First-principles data

r2SCAN gives alpha-ZnP2 (space group P43212) a volume of 19.6 Å³/atom. When it is measured, the volume is 19.99 Å³/atom (diffraction).
r2SCAN gives the (010) surface of orthorhombic ZnMnO2 (space group #33) an adsorption energy of whole NH3 in r2SCAN of -1.25 eV.
r2SCAN, against HSE06's band edges predicts that sulfur-site phosphorus (PS) in monoclinic ordered Mg0.5Cd0.5BeS2 (space group #4) has a defect's acceptor level, above the valence-band top of 1.49 eV, a defect's deepest level, from the nearer band edge of 1.49 eV, a peak energy of the acceptor's emission of 2.22 eV and a defect's classical barrier to capture of 2.57 eV.
a fit to the RPA's screening (on r2SCAN's bands) predicts that orthorhombic MgAl2Si2O8 (space group #64) has an inverse range of the screening of 1.49 Å⁻¹.